Benchmark for C18F16 (P-1)

Volume
- calculated, r2SCAN+rVV10: 11.83 Å³/atom
- expt.: 13.07 Å³/atom (293 K, diffraction)